First-principles data

EuYAl4 (F-43m) / r2SCAN / enthalpy of formation: -0.50 eV atom⁻¹
SnSe, doped with 10^18.5 cm⁻³ Ag, grown at 360 °C with anion share 1 / VASP (PBEsol with hybrid band edges) (remark: in holes, at the solubility limit) / log10 of the maximum achievable doping in cm⁻³: 18.55
HZO (HfZrO₄) (P1̄) / r2SCAN / net magnetization: 0.00 μB per atom
SrAlSiN₃ (Cc) / r²SCAN+rVV10 / enthalpy of formation: -1.53 eV atom⁻¹
GaAs–GaP alloy (30% GaP) doped with Mg to 10^19.24 cm⁻³, grown at 1000 °C, anion share 0.8 and a hydrogen partial pressure of 10^−2 bar, with a post-growth anneal at 500 °C / our DFT code (r²SCAN) / log₁₀ of the valence-band hole concentration in cm⁻³: 19.24 / acceptor ionization energy: 0.0263 eV / supersaturation of the dopant: -0.291 eV
HO–Si(O)(O)–NH–Si–CH3 dimers at +0.5% strain / VASP (PBE, half hole) / left-atom Si 2p core level shift: 3.52 eV / 2p core-level shift (CLS) of the right-hand silicon atom: 0.93 eV
Cs₃MgH₅ (I4/mcm) / r2SCAN / enthalpy of formation: -0.32 eV atom⁻¹
AcOBr (P4/nmm) / r²SCAN+rVV10 / computed VBM–CBM gap: 4.58 eV
GaN: GaN with 1 O added, and 1 Ga and 1 N removed, in charge state −1, structure 98d5ac / our DFT code (PBEsol) / ΔE vs. initial structure: -1.26 eV
GaP:Be ([Be] = 10^17 cm⁻³, growth temperature 850 °C, anion share 0.3) / HSE (33% exact exchange) defect energies in mass action / log₁₀ of the valence-band hole concentration in cm⁻³: 16.98 / log10 concentration at the solubility limit (at./cm³): 19.26 / supersaturation of the dopant: -0.882 eV
CrUO₅(SO₄) (P1̄), (110) face / r²SCAN+rVV10 / semilocal ionization energy: 8.58 eV / electron affinity at the semilocal level: 6.53 eV
SrAl2S4 (Cccm) / an estimate of Eu²⁺'s light (r²SCAN+U ΔSCF and a learned potential's force constants) / estimated Eu²⁺ Stokes shift: 0.12 eV / predicted full width at half maximum of Eu²⁺ emission at 300 K: 140 meV
Cs₂PbO₂ (P2₁/c), (010) face / r²SCAN+rVV10 / surface energy γ: 0.18 J/m²
WS₂–WSe₂ alloy (5% WSe₂) doped with Nb to 10^20.65 cm⁻³ and grown at 1100 °C at anion share 0.8 / HSE06 defect energies in mass action / log₁₀ of the valence-band hole concentration in cm⁻³: 20.65 / log10 concentration at the solubility limit (at./cm³): 20.67 / supersaturation of the dopant: -0.0155 eV
baddeleyite-type scandium oxyfluoride / HSE06 / computed Eg (direct): 6.56 eV
NbMo₂Re (Immm), (011) face / r²SCAN+rVV10 / surface energy γ: 3.70 J/m²